First-principles data

Experimentally, Cu2ZnSnS4 (I-42m) has a = 5.427, c = 10.848 Å (kesterite, powder, X-ray diffraction). stannite Cu2ZnSnS4 was studied in DFT-PBEsol, where its unit-cell edge length a equals 5.374 Å and its c-axis lattice parameter equals 10.76 Å.

SnGe3 (space group P3m1, #156) was studied in DFT-PBE, where its unit-cell edge length a equals 4.220 Å, its c-axis lattice parameter equals 6.976 Å, its calculated density equals 5.195 g/cm3, its average distance from each atom to its closest neighbor equals 2.551 Å and its shortest distance between non-H atoms equals 2.507 Å.

An arsenic substitutional on germanium (AsGe) (site 4 of 5) in Si7C2Ge5 (space group R3m, #160) (substituted fraction x = 1/15) was studied in DFT-PBE (remark: doubtful: the cells may differ in a second way, such as a distortion that only some of them made, so their differences needn't come from the stated change), where its unit-cell edge length a equals 3.783 Å, its c-axis lattice parameter equals 64.39 Å, its average distance from the impurity site to the 4 nearest atoms equals 2.397 Å and its relative change in mean atomic volume equals 2.090 %.

Within DFT-PBE, SrCaF4 (space group P4/mmm, #123) is found to have a unit-cell edge length a of 4.014 Å, a c-axis lattice parameter of 5.710 Å, a calculated density of 3.678 g/cm3, an average distance from each atom to its closest neighbor of 2.438 Å and an average distance from Ca to its 8 nearest neighbors of 2.425 Å.

Within PBE+D3(BJ), a niobium substitutional on hafnium (NbHf) in HfSnS3Se (space group P3m1, #156) (substituted fraction x = 1/4) is found to have a unit-cell edge length a of 3.627 Å, a c-axis lattice parameter of 11.66 Å, an average distance from the impurity site to the 6 nearest atoms of 2.561 Å and a relative change in mean atomic volume of -2.230 %.

Within DFT-r2SCAN, a cadmium substitutional on gold (CdAu) in LuAu3Al7 (space group R-3c, #167) (substituted fraction x = 1/12) is found to have a unit-cell edge length a of 8.051 Å, a c-axis lattice parameter of 20.86 Å, an average distance from the impurity site to the 7 nearest atoms of 2.682 Å and a relative change in mean atomic volume of 0.808 %.

Within DFT-r2SCAN, a gold substitutional on silver (AuAg) in Cs2YAgF6 (space group Fm-3m, #225) (substituted fraction x = 1/4) is found to have a unit-cell edge length a of 9.245 Å, an average distance from the impurity site to the 6 nearest atoms of 2.468 Å and a relative change in mean atomic volume of 0.744 %.

LiBiBr4 (space group C2/m, #12) was studied in PBE+D3(BJ), where its unit-cell edge length a equals 12.84 Å, its b equals 4.048 Å, its c-axis lattice parameter equals 6.931 Å, its calculated density equals 4.997 g/cm3, its average distance from each atom to its closest neighbor equals 2.780 Å and its β (conventional cell) equals 98.84 deg.

When unstrained Se (gray hexagonal, P3121) is measured, a = 4.366, c = 4.954 Å. trigonal Se (ε_biaxial = +1.6%, strain plane (0001)) was studied in DFT-PBEsol, where its unit-cell edge length a equals 4.123 Å and its c-axis lattice parameter equals 5.068 Å.

Within DFT (LDA), an antimony substitutional on arsenic (SbAs) (next to 1 Ga and 3 In) in In5GaN3As3 (space group P31m, #157) (substituted fraction x = 1/9) is found to have a unit-cell edge length a of 6.490 Å, a c-axis lattice parameter of 6.594 Å, an average distance from the impurity site to the 4 nearest atoms of 2.683 Å and a relative change in mean atomic volume of 1.123 %.

Within DFT-PBEsol, yavapaiite-type BaGeP2O8 is found to have a unit-cell edge length a of 7.979 Å, a b of 5.104 Å and a c-axis lattice parameter of 7.711 Å.

ScGaAl2N4 (space group Cm, #8) was studied in DFT-PBE, where its unit-cell edge length a equals 11.86 Å, its b equals 3.244 Å, its c-axis lattice parameter equals 5.619 Å, its calculated density equals 3.919 g/cm3, its average distance from each atom to its closest neighbor equals 1.934 Å and its β (conventional cell) equals 118.3 deg.

Within PBE+D3(BJ), Ga4TeSe3 (space group P3m1, #156) is found to have a unit-cell edge length a of 3.853 Å and a c-axis lattice parameter of 16.11 Å.

Within DFT-PBE, a zinc substitutional on mercury (ZnHg) in BaHg (space group Pm-3m, #221) (substituted fraction x = 1/16) is found to have a unit-cell edge length a of 4.203 Å, an average distance from the impurity site to the 8 nearest atoms of 3.619 Å and a relative change in mean atomic volume of -0.442 %.

An antimony substitutional on silicon (SbSi) (site 2 of 2) in GeSi2N4 (space group Cc, #9) (substituted fraction x = 1/8) was studied in DFT-PBEsol, where its unit-cell edge length a equals 6.592 Å, its b equals 9.486 Å, its c-axis lattice parameter equals 5.774 Å, its average distance from the impurity site to the 4 nearest atoms equals 2.101 Å and its relative change in mean atomic volume equals 4.850 %.

A bismuth substitutional on molybdenum (BiMo) (site 2 of 3) in WMo3Se8 (space group Pmm2, #25) (substituted fraction x = 1/6) was studied in PBE+D3(BJ), where its unit-cell edge length a equals 3.370 Å, its b equals 12.60 Å, its c-axis lattice parameter equals 5.868 Å, its average distance from the impurity site to the 6 nearest atoms equals 2.763 Å and its relative change in mean atomic volume equals 4.985 %.

Within PBE+D3(BJ), MoReS2Se2 (space group Cm) is found to have a unit-cell edge length a of 12.55 Å, a b of 3.170 Å, a c-axis lattice parameter of 5.553 Å, a calculated density of 7.670 g/cm3, an average distance from each atom to its closest neighbor of 2.426 Å and a β (conventional cell) of 98.63 deg.

A boron substitutional on nitrogen (BN) (site 1 of 6) in HfZrN2 (space group Pm, #6) (substituted fraction x = 1/12) was studied in DFT-r2SCAN, where its unit-cell edge length a equals 5.615 Å, its b equals 3.240 Å, its c-axis lattice parameter equals 7.929 Å, its average distance from the impurity site to the 6 nearest atoms equals 2.286 Å and its relative change in mean atomic volume equals 1.593 %.

Within DFT-r2SCAN, an indium substitutional on mercury (InHg) in CdHgTe2 (space group R3m, #160) (substituted fraction x = 1/7) is found to have a unit-cell edge length a of 4.668 Å, a c-axis lattice parameter of 22.78 Å, an average distance from the impurity site to the 4 nearest atoms of 2.855 Å and a relative change in mean atomic volume of 1.150 %.

Within PBE+D3(BJ), a lead substitutional on gallium (PbGa) (next to 1 In and 3 Se) in InGa3Se2S2 (space group P3m1, #156) (substituted fraction x = 1/12) is found to have a unit-cell edge length a of 3.795 Å, a c-axis lattice parameter of 15.92 Å, an average distance from the impurity site to the 4 nearest atoms of 2.805 Å and a relative change in mean atomic volume of 2.587 %.

In experiments on TiSi2 (Fddd), a = 4.8, b = 8.268, c = 8.552 Å (diffraction, on the paper's own axes) and the density is 4.13 g/cm³ (pycnometry). Within DFT-PBE, C54 TiSi2 (space group Fddd, #70) is found to have a unit-cell edge length a of 4.803 Å, a b of 8.264 Å, a c-axis lattice parameter of 8.567 Å, a calculated density of 4.064 g/cm3, an average distance from each atom to its closest neighbor of 2.542 Å and a minimum nearest-neighbour distance of 2.534 Å.

A boron substitutional on germanium (BGe) (site 3 of 4) in Ge4SSe3 (space group Pm, #6) (substituted fraction x = 1/16) was studied in r2SCAN+rVV10, where its unit-cell edge length a equals 4.556 Å, its b equals 3.703 Å, its c-axis lattice parameter equals 10.82 Å, its average distance from the impurity site to the 3 nearest atoms equals 2.021 Å and its relative change in mean atomic volume equals -0.684 %.

BAlN2 (space group P3m1, #156) was studied in DFT-PBEsol, where its unit-cell edge length a equals 2.853 Å, its c-axis lattice parameter equals 4.675 Å, its calculated density equals 3.316 g/cm3, its average distance from each atom to its closest neighbor equals 1.641 Å and its minimum nearest-neighbour distance equals 1.516 Å.

Zn substituting for Hg in LiMgPdHg (space group F-43m) (1 in 8) was studied in DFT-PBE, where its unit-cell edge length a equals 6.489 Å, its average distance from the impurity site to the 8 nearest atoms equals 2.709 Å and its relative change in mean atomic volume equals -1.415 %.